First-principles data

| Formula | Symmetry | System | Method | Remark | Result | experiment |
|---|---|---|---|---|---|---|
| monoclinic INi$_2$P | Cm | - | PBE | - | average of the 3 shortest interatomic distances from the Ni site 2.266 angstrom | - |
| RbMnNiF6 | Imma | - | r2SCAN | - | maximum local spin moment 3.780 μB | - |
| monoclinic ordered NiGe$_{0.25}$Si$_{0.75}$ | Pm | -0.8% biaxial strain parallel to (001) | GFN1-xTB (tight binding) | doubtful: it relaxed to a cell whose proportions differ from the given one's by over 8% | strain energy per atom 0.873 meV/atom; mean in-plane stress σ$_∥$ (positive = tensile) -1.107 GPa | - |
| InSe | - | sheet, +1.6% uniaxial strain in its plane, at right angles to a shortest lattice vector, other dimensions held | PBE+D3(BJ) | - | calculated E$_g$ (direct) 1.284 eV | - |
| tetragonal CdPbS$_2$ | P4/mmm | under 6 GPa | LDA | - | lowest optical phonon frequency at Γ (imaginary shown as negative) 46.42 cm⁻¹ | - |
| CoPt2Ni | P3m1 | +3% biaxial strain in the (0001) plane, other dimensions held | PBEsol | - | calculated electronic band gap 0.00 eV | - |
| SnGe3 | P-6m2 | -1% biaxial strain in the (0001) plane | B3PW91 | doubtful | calculated E$_g$ (direct) 0.338 eV | - |
| rhombohedral GeMg$_2$O$_6$Ti | R3 | +1% biaxial strain parallel to (0001) | PBEsol | - | out-of-plane strain ε$_⊥$ for the (0001) orientation -0.655 % | - |
| orthorhombic Ga$_{13}$Nb$_5$ | Cmmm | -1% strain applied along the [001] axis | PBE | - | cell parameter a 3.817 angstrom; lattice parameter b 40.72 angstrom; unit cell dimension c 3.760 angstrom; D$_{calc}$ 7.791 g cm⁻³; ⟨d$_{NN}$⟩ 2.678 angstrom; shortest center-to-vertex distance in the Ga coordination polyhedron 2.624 angstrom | Ga13Nb5 (Cmmm): a = 3.778, b = 40.335, c = 3.778 Å (diffraction, on the paper's own axes) |
| trigonal ordered Sn$_{0.25}$Si$_{0.75}$C | P3m1 | +1.5% biaxial strain parallel to (0001) | PBE | - | calculated electronic band gap 1.24 eV | - |
| tetragonal InN$_3$Sc$_2$ | I4/mmm | - | PBE | - | shear modulus (VRH average) 122.3 GPa; E$_{VRH}$ 300.2 GPa; C$_{11}$ 372.9 GPa; C$_{12}$ 69.44 GPa; C$_{13}$ 116.7 GPa | - |
| trigonal CoCu | P$\bar{3}$m1 | - | LDA | - | calculated electronic band gap 0.00 eV | - |
| monoclinic Bi$_5$Sb$_3$Se$_{12}$ | Pm | applied [100]–[010] shear of +3.6% | MACE-MPA-0+D3(BJ) (machine-learned potential) | - | strain energy per atom 2.741 meV/atom; shear stress component 0.877 GPa | - |
| orthorhombic NiPtRu$_2$ | Cmmm | - | PBEsol | doubtful: it includes the strain energy of another functional's geometry | formation energy 0.17 eV per atom | - |
| orthorhombic NiPdPtRu | Pmmm | - | PBEsol | - | longest Pt bond length in the first coordination shell 2.667 angstrom | - |
| tetragonal CoNiSiV | I$\bar{4}$m2 | under 16 GPa | PBE | - | volume 10.8 Å^3/atom | - |